## KHgTl (No. 62)
r2SCAN results
net moment: 0.00 μB/atom

## RuIr3 (I4/mmm)
r2SCAN results
bulk modulus: 371 GPa
experimental value: Ir0.75Ru0.25 (alloy, Fm-3m): bulk modulus 332 GPa (X-ray diffraction in a diamond anvil cell)